chalcopyrite copper indium telluride(110) surface, film thickness 8.9 Å by HSE03 -> ionization potential 5.18 eV
NaSbTe2(11-20) surface (space group R-3m, no. 166), film thickness 10.9 Å by PBE0@PBE -> ionization potential 5.07 eV
MgBeO2(11-20) surface (space group P3m1, no. 156), film thickness 13.5 Å by r²SCAN -> computed smallest direct gap 4.076 eV
CdHg3Te4 (space group Pmm2, no. 25), Te_i^{0} center, 32-site supercell, all Δμ = 0 relative to the elemental phases by rev-vdW-DF2 (remark: doubtful: it includes the strain energy of another functional's geometry) -> defect formation energy 1.31 eV
gamma-indium(III) sulfide (space group P-3m1, no. 164), nanosheet, 2-layer stack by HSE06@PBE -> computed band gap 1.59 eV [measured: In2S3 (γ, P-3m1): optical gap = 1.44 eV (300 K, Sb-doped, absorption)]
tantalum mononitride, (11-20)-oriented slab, thickness ≈ 7 Å, W substituted for the outermost Ta by RPBE -> work function 4.61 eV
PtIn2 (space group Fm-3m), (111) surface, 7.5 Å film by revPBE (remark: doubtful: the k-mesh, or the interpolation on it, may be too coarse) -> density of states within about 0.2 eV of the Fermi level 0.519 states/eV per atom
BN (space group F-43m, cubic), zinc on the boron site, 1 out of 27 by r²SCAN -> lattice constant a 3.646 Å, mean distance from the doped site to its 4 nearest neighbours 1.809 Å, change in volume per atom 3.045 %
SnGe7 (space group P3m1), neutral Sn vacancy, 32-atom cell by GGA-PBEsol -> computed gap between filled and empty levels 0.000 eV
B4P3N (space group P-43m, no. 215) by TPSS (remark: doubtful: it includes the strain energy of another functional's geometry) -> energy of mixing from BN and BP in the F-43m structure 347.7 meV/atom
LaCo2Ge2(100) surface (space group I4/mmm, no. 139), film thickness 4.0 Å by LDA (remark: doubtful) -> density of states within about 0.2 eV of the Fermi level 1.119 states/eV per atom
LaNbO4 (space group I41/a) by optB88-vdW -> computed smallest direct gap 4.169 eV [measured: LaNbO4 (C2/c): optical gap = 4.35 eV (from a fit that allows for excitons, at an unstated temperature, by diffuse reflectance, on a powder)]
Sb4S3Te3 (space group Cm, no. 8) by MACE-MPA-0+D3(BJ) (machine-learned potential) -> volume 27.6 Å³ per atom
B20 AuBe(001) surface, film thickness 9.3 Å by RPBE -> work function 4.08 eV
WMoTe4, sheet by optB88-vdW -> density of states within about 0.4 eV of the Fermi level 0.244 states/eV per atom
Al2NP (space group R3m, no. 160) by GGA-PBE -> elastic constant C44 53.17 GPa, Poisson's ratio (Hill average) 0.294, Vickers hardness (empirical estimate) 7.898 GPa, longitudinal speed of sound in a polycrystal 8.183 km/s, transverse speed of sound in a polycrystal 4.421 km/s, elastic Debye temperature 591.1 K
GeSi5 (space group I-4m2), neutral Si-on-Ge antisite, 30-atom cell, Si-rich by MS2 (remark: doubtful: it includes the strain energy of another functional's geometry) -> defect formation energy 0.01 eV
InGaSe2 (space group P-3m1, no. 164), nanosheet, 3-layer stack by PBE+D3(BJ) (remark: doubtful) -> electron affinity 4.69 eV
Al3As2Sb(100) surface (space group Imm2, no. 44), film thickness 6.2 Å by HSE -> computed band gap 0.71 eV
KNaSe (space group F-43m, no. 216) by r²SCAN -> computed smallest direct gap 2.572 eV
TaNbS2Se2 (space group Cm), sheet, 2 layers by rev-vdW-DF2 -> cleavage energy 0.41 J/m²
Y2ClF(11-20) surface (space group R3m, no. 160), film thickness 7.4 Å by GGA-PBE -> ionization potential 2.91 eV
In2SeS (space group P63mc, no. 186), nanosheet, 2-layer stack by r²SCAN+D3(BJ) -> mean distance to the nearest neighbour 2.583 Å, height between the outermost atoms 13.56 Å, mean spacing of the layers 8.331 Å
Sn3GeO8 (space group Immm), Sb substituting for Sn (site 2 of 2), 1 in 6 by SevenNet-l3i5+D3(BJ) (machine-learned potential) -> substitution energy 1.30 eV